Computed values

With r2SCAN+SOC, we obtain for BaRhCu₂ [R3m] a DOS within ~0.2 eV of E_F of 0.469 states/eV per atom and a mean Fermi velocity ⟨v_F⟩ of 5.402 10⁵ m/s.
With SCAN, we obtain for Ca₄H₃F₅ [Pm] (remark: doubtful: it includes the strain energy of another functional's geometry) an enthalpy of formation of -2.9 eV atom⁻¹.
With PET-OMat-S (machine-learned potential), we obtain for the (11-20) surface of ScRu2CoGa4 [R-3m] (6.4 Å film) a surface energy of 1.3 J m⁻².
Calculations on the Pd₈AuIn₂ (010) surface [Immm] (thickness t = 10.6 Å) with r2SCAN+SOC yield a surface energy of 1.5 J m⁻².
With DFT (r2SCAN), we obtain for a tin substitutional on hafnium (SnHf) (4-fold site) in Hf₃Ge₂ [P4/mbm] (site fraction 1/18) a DOS within ~0.4 eV of E_F of 0.484 states/eV per atom.
With GAM, we obtain for a selenium substitutional on sulfur (SeS) (site 1 of 3) in Ag₃AsS₄ [Pmn2₁] (site fraction 1/16) a theoretical E_LUMO − E_HOMO of 0.874 eV.
Calculations on a sheet of Sn4GeSe10 [C2/m] (1 layer) with HSE06+D3 yield an ionization potential (IP) of 6.5 eV.
With DFT (PBEsol), we obtain for neutral gallium on the chromium site (GaCr) in Cr₂FeGaN [P4/mmm] (30 atoms per supercell) (remark: doubtful) a DOS within ~0.4 eV of E_F of 0.856 states/eV per atom, a spin polarisation near the Fermi level of -11.98 %, a M_tot per cell of 7.978 μ_B and a highest spin magnetic moment among all atomic sites of 1.092 μ_B.
Calculations on AgCd₂GaSe₄ [I4̄2m] with MACE-MPA-0 (machine-learned potential) yield a c44 of 19.69 GPa, a Voigt-Reuss-Hill Poisson ratio ν_VRH of 0.353, an isotropic aggregate V_P of 3.366 km/s, a transverse elastic wave velocity in the polycrystal of 1.606 km/s and a Debye temperature from elastic constants of 177.1 K.
Calculations on a scandium substitutional on barium (ScBa) in BaTiO₃ [P2₁/m] (site fraction 1/6) with DFT (r2SCAN) yield a M_tot per cell of 1 μ_B and a highest spin magnetic moment among all atomic sites of 0.390 μ_B.
Calculations on the Ti₈ZnSb₂ (001) surface [C2/m] (thickness t = 6.4 Å) with hybrid DFT (HSE06) yield a theoretical bandgap of 0.0 eV.
With HISS, we obtain for the (001) surface of CuMnBiSe3 [P21/m] (16.5 Å film) (remark: not the ground state) a total magnetic moment per atom of 0.8 Bohr magnetons per atom.
With DFT (PBEsol), we obtain for the BaMoSbO₆ (112̄0) surface [P312] (thickness t = 8.1 Å) a DOS within ~0.2 eV of E_F of 0.210 states/eV per atom.
Calculations on a neutral nitrogen vacancy (VN) (next to 3 Ge and 1 Si) in ZrGe₄SiN₈ [R3m] (28 atoms per supercell) with TPSS (remark: doubtful) yield a theoretical largest spacing between adjacent energy levels near the Fermi level of 0.585 eV.
Experimentally, SrCu2SiS4 (P3121) has a band gap of 3.04 eV (powder, 295 K, diffuse reflectance). With HISS, we obtain for SrCu2SiS4 [I-42m] a theoretical largest spacing between adjacent energy levels near the Fermi level of 3.089 eV and a theoretical E_LUMO − E_HOMO of 3.089 eV.
Calculations on SrYCuS3 [P21/m] with r2SCAN+D3(BJ) (remark: doubtful: it includes the strain energy of another functional's geometry) yield an enthalpy of formation of -2.0 eV atom⁻¹.
With SCAN+rVV10, we obtain for neutral zinc on the sulfur site (ZnS) in ordered ZnS₀.₂₅Se₀.₅Te₀.₂₅ [I4̄] (32-atom supercell, elemental reference states) (remark: doubtful: it includes the strain energy of another functional's geometry) a formation energy of 4.7 eV.
With DFT (PBEsol), we obtain for a neutral scandium vacancy (VSc) (site 1 of 2) in Sc₂SbTe [R3m] (28 atoms per supercell) a DOS within ~0.4 eV of E_F of 0.466 states/eV per atom.
Calculations on the LiSbS (010) surface [P2₁/m] (thickness t = 10.9 Å) with HISS+SOC yield a theoretical bandgap of 0.0 eV.
Calculations on the MgAg₂SiS₄ (100) surface [I4̄2m] (thickness t = 13.7 Å) with hybrid DFT (HSE06) yield an average nearest-neighbor distance of 2.240 Å, a z_max − z_min of the slab's atomic positions of 14.04 Å and a shortest interatomic distance d_min of 2.072 Å.
Calculations on a chlorine substitutional on sulfur (ClS) (site 3 of 5) in Hf₃S₅Te [P3m1] (site fraction 1/20) with r2SCAN+D3(BJ) yield a substitution energy of 0.2 eV.
Calculations on a cadmium substitutional on aluminum (CdAl) (site 1 of 3) in ordered Ga₀.₂₅Al₀.₇₅Sb [Cc] (site fraction 1/12) with hybrid DFT (HSE06) yield a substitution energy of 1.1 eV.
With DFT (r2SCAN), we obtain for BaSrScBiO₆ [R3] (remark: doubtful) a hole effective mass m_h* harmonically averaged over directions of 2.524 m0.
With hybrid DFT (HSE06), we obtain for a technetium substitutional on ruthenium (TcRu) in TiSi2-type RuAl₂ (site fraction 1/8) (remark: doubtful: it includes the strain energy of another functional's geometry) a substitution energy of 1.2 eV.